{"formula": "Mo3MnB4", "sg": "Pm", "xc": "r2SCAN", "density [g/cm³]": 7.99, "energy above competing phases [meV/atom]": 31, "cohesive energy [eV/atom]": 6.09, "states at Fermi level [per eV per atom]": 0.35}
{"formula": "Ba7Nb4MoO20(0001) surface", "sg": "No. 156", "xc": "r²SCAN+rVV10", "remark": "may be polar", "surface energy [J/m2]": 1.06}
{"formula": "V5Ge3(100) surface", "sg": "No. 140", "xc": "r2SCAN", "surface energy [J/m2]": 2.06}
{"formula": "TiW", "sg": "Cmmm", "xc": "r²SCAN, for the best-conducting or the mean polarisation", "remark": "above a zero of ε1 at 2.31 eV that is too damped to count", "energy of the lowest plasmon for the best-conducting or the mean polarisation [eV]": 10.36}
{"formula": "Ni5InAs", "sg": "P4/mmm", "xc": "r²SCAN, for the best-conducting or the mean polarisation", "remark": "above a zero of ε1 at 0.34 eV that is too damped to count", "energy of the lowest plasmon for the best-conducting or the mean polarisation [eV]": 14.90}
{"formula": "ZnInGeAs3", "sg": "C222", "case": "(011) surface", "xc": "r2SCAN", "surface energy [J/m2]": 0.62}
{"formula": "BeAl2SiN4", "sg": "No. 121", "xc": "r²SCAN's bands fitted to HSE06's (with spin-orbit coupling)", "band gap of the bands used, in HSE06 with spin-orbit coupling [eV]": 4.68}
{"formula": "Y6Ga2Al", "sg": "No. 62", "xc": "r2SCAN", "density [g/cm³]": 4.89, "energy above competing phases [meV/atom]": 38, "cohesive energy [eV/atom]": 4.22, "states at Fermi level [per eV per atom]": 0.60}
{"formula": "pyrochlore Y2Pt2O7", "xc": "r2SCAN", "energy of formation [eV/atom]": -2.25}
{"formula": "PbSnTeSe(10-14) surface", "sg": "No. 160", "xc": "r²SCAN+rVV10", "surface energy [J/m2]": 0.35}
{"formula": "ZrSnSe4", "sg": "No. 44", "xc": "HSE06", "calculated band gap [eV]": 0.89}
{"formula": "BaCu2O2", "sg": "I41/amd", "xc": "r2SCAN", "net moment [μB/atom]": 0.00}
{"formula": "Ga2SeS", "sg": "P-3m1", "xc": "r²SCAN+rVV10", "remark": "without LO-TO splitting", "top optical phonon [cm-1]": 343, "observed": "GaSe0.5S0.5 (alloy, layered hexagonal, P63/mmc): highest zone-centre phonon 340 cm⁻¹ (Raman spectroscopy)"}
{"formula": "Na3As-type Na3P", "xc": "AMSET without the carriers' screening of phonons (r²SCAN's bands fitted to HSE06's, with spin-orbit coupling)", "mobility of holes at 600 K by AMSET [cm²/(V s)]": 2, "peak power factor with holes at 600 K by AMSET [μW/(cm K²)]": 8.7, "Seebeck coefficient with 10¹⁹ holes per cm³ at 600 K by AMSET [μV/K]": 563, "peak figure of merit with holes at 600 K for an assumed lattice": 0.40, "mobility of holes at 600 K by AMSET along the second-best axis [cm²/(V s)]": 3, "rate at which polar phonons scatter holes in the pure crystal at 600 K [per ps]": 401.2}
{"formula": "Ga2Se5", "sg": "No. 12", "xc": "r²SCAN+rVV10", "energy of formation [eV/atom]": -0.46}
{"formula": "Ba3Sc2WO9", "sg": "P-3m1", "xc": "r2SCAN", "density [g/cm³]": 6.56, "energy above competing phases [meV/atom]": -46, "cohesive energy [eV/atom]": 6.51}
{"formula": "Zr3W3N", "sg": "No. 227", "xc": "r2SCAN", "spin polarisation of the current, negative for the minority spin [%]": 0.00, "lowest plasma frequency of any direction [eV]": 2.32, "highest plasma frequency of any direction [eV]": 2.32, "resistivity times mean free path [10⁻¹⁶ Ω m²]": 23.7, "resistivity times mean free path, along the best axis [10⁻¹⁶ Ω m²]": 23.7, "resistivity times mean free path, along the worst axis [10⁻¹⁶ Ω m²]": 23.7}
{"formula": "Sc3Cu3Zn", "sg": "No. 63", "xc": "r2SCAN", "net moment [μB/atom]": 0.00}
{"formula": "yttrium scandium gallium garnet (Y3Sc2Ga3O12)", "xc": "DD-RSH-CAM with spin-orbit coupling", "calculated excess of the least direct gap over the band gap by DD-RSH-CAM [eV]": 0.00}
{"formula": "BaCoO2", "sg": "No. 152", "xc": "r²SCAN+U+rVV10", "remark": "without scattering by spins", "lattice thermal conductivity along a at 300 K by the Boltzmann equation in r2SCAN+U [W/(m K)]": 2.57, "lattice thermal conductivity along b at 300 K by the Boltzmann equation in r2SCAN+U [W/(m K)]": 2.57, "lattice thermal conductivity along c at 300 K by the Boltzmann equation in r2SCAN+U [W/(m K)]": 2.89, "mean lattice thermal conductivity with one isotope of each element at 300 K by the Boltzmann equation in r2SCAN+U [W/(m K)]": 2.68, "lattice thermal conductivity in its best direction at 300 K by the Boltzmann equation in r2SCAN+U [W/(m K)]": 2.89}
{"formula": "HfCd", "sg": "No. 129", "xc": "the Boltzmann equation for a metal (on r²SCAN's electron-phonon coupling, with PBEsol's spin-orbit correction)", "mean free path of electrons at 300 K in r2SCAN, with any correction for spin-orbit coupling [nm]": 9.8, "phonon-limited resistivity at 300 K in r2SCAN, with any correction for spin-orbit coupling [μΩ cm]": 21.34, "resistivity at 300 K of a square wire 8 nm wide in r2SCAN, with any correction for spin-orbit coupling [μΩ cm]": 29.2, "Drude lifetime of the electrons at 300 K in r2SCAN, with any correction for spin-orbit coupling [fs]": 11.0, "ratio of the highest to the lowest resistivity by direction in r2SCAN, with any correction for spin-orbit coupling": 1.43, "phonon-limited resistivity at 300 K along the best direction in r2SCAN, with any correction for spin-orbit coupling [μΩ cm]": 19.20}
{"formula": "TaMo2Be2(210) surface", "sg": "No. 127", "xc": "r2SCAN", "surface energy [J/m2]": 3.24}
{"formula": "Pr2MnTiO6", "sg": "No. 14", "xc": "r²SCAN+U", "bulk modulus [GPa]": 165}
{"formula": "K2TiSi3O9", "sg": "R3", "xc": "r²SCAN+rVV10", "bulk modulus [GPa]": 51}